DFT results

Within HSE06, BaSrPt2O6 [No. 14] is found to have a theoretical least direct gap of 3.74 eV. CuBeAl2GeAs3S2 [No. 21] was studied in HSE06, where its theoretical least direct gap equals 1.72 eV. PdGaGeIrTe2 [No. 14] was studied in HSE06, where its theoretical least direct gap equals 0.78 eV. In the lab, Ag3SbS3 (pyrargyrite, R3c) shows an optical gap of 1.93 eV (single crystal, 300 K, synthetic crystal, absorption edge). Within HSE06, silver thioantimonite [No. 19] is found to have a theoretical least direct gap of 2.13 eV and a theoretical band gap with spin-orbit coupling of 2.09 eV. Measurements on HfTiO4 (Pbcn) find a density of 7.21 g/cm³. Within HSE06, HfTiO4 [P21212] is found to have a theoretical least direct gap of 4.38 eV, a density of 7.19 g/cm³ and an energy above competing phases of 56 meV/atom. Within HSE06, WS4 [No. 15] is found to have a theoretical least direct gap of 1.88 eV and a theoretical band gap with spin-orbit coupling of 1.86 eV. Lu3YO6 [No. 146] was studied in HSE06, where its theoretical least direct gap equals 5.97 eV. Measurements on InGaO3 (β-Ga2O3 type, C2/m) find a band gap of 3.3 eV (approximate). Within HSE06, InGaO3 [No. 148] is found to have a theoretical least direct gap of 3.58 eV. Within HSE06, CaPb2MgTe2O12 [No. 35] is found to have a theoretical least direct gap of 1.81 eV and a theoretical band gap with spin-orbit coupling of 1.84 eV. Ca3BiI3 [No. 221] was studied in HSE06, where its theoretical least direct gap equals 1.99 eV and its theoretical band gap with spin-orbit coupling equals 1.47 eV. Experiment gives La2NiO4 (Fmmm) a density of 7.02 g/cm³ (powder, 298 K, from literature cell parameters, X-ray density). La2NiO4 [P42/ncm] was studied in HSE06, where its theoretical least direct gap equals 4.00 eV, its density equals 6.99 g/cm³ and its energy above competing phases equals 26 meV/atom. Within r2SCAN, Mg2AsN3 [Cmc21] is found to have a theoretical least direct gap of 3.44 eV. Measurements on CuI (F-43m) find a band gap of 3.06 eV (sphalerite, 298 K), a band gap of 2.95 eV and a density of 5.63 g/cm³ (298 K). Within HSE06+D3, γ-copper(I) iodide [No. 216] is found to have a theoretical least direct gap of 2.74 eV, a theoretical band gap with spin-orbit coupling of 2.51 eV, a density of 5.96 g/cm³ and an energy above competing phases of -55 meV/atom. Within HSE06, Ba4Pd2TiO8 [No. 71] is found to have a theoretical least direct gap of 2.25 eV, a theoretical band gap with spin-orbit coupling of 1.70 eV, a density of 6.73 g/cm³ and an energy above competing phases of 38 meV/atom. Within r2SCAN, YV7O19 [P63mc] is found to have a theoretical least direct gap of 3.11 eV. MgBe3Te4 [No. 31] was studied in HSE06, where its theoretical least direct gap equals 3.01 eV, its theoretical band gap with spin-orbit coupling equals 2.72 eV, its density equals 4.69 g/cm³ and its energy above competing phases equals 44 meV/atom. As measured, LiGaTe2 (I-42d) has a band gap of 2.31 eV (chalcopyrite). chalcopyrite lithium gallium telluride was studied in HSE06, where its theoretical least direct gap equals 2.57 eV and its theoretical band gap with spin-orbit coupling equals 2.22 eV. Within HSE06, HgW2Se2S2 [No. 6] is found to have a theoretical least direct gap of 0.58 eV and a theoretical band gap with spin-orbit coupling of 0.55 eV. Within HSE06, CsCuMgTe2 [No. 119] is found to have a theoretical least direct gap of 2.87 eV and a theoretical band gap with spin-orbit coupling of 2.55 eV. Within HSE06, Y2CdSe4 [Imma] is found to have a theoretical least direct gap of 1.94 eV and a theoretical band gap with spin-orbit coupling of 1.81 eV. Zn2SiS4 [No. 20] was studied in HSEsol, where its theoretical least direct gap equals 3.71 eV and its density equals 3.34 g/cm³. Mg5InAl9Te20 [No. 1] was studied in HSE06, where its theoretical least direct gap equals 2.36 eV and its theoretical band gap with spin-orbit coupling equals 2.10 eV. Within r²SCAN+rVV10, SrSnTe2 [No. 166] is found to have a theoretical least direct gap of 1.44 eV. lithium metathioborate [No. 122] was studied in HSE06, where its theoretical least direct gap equals 3.36 eV, its density equals 2.33 g/cm³ and its energy above competing phases equals 9 meV/atom.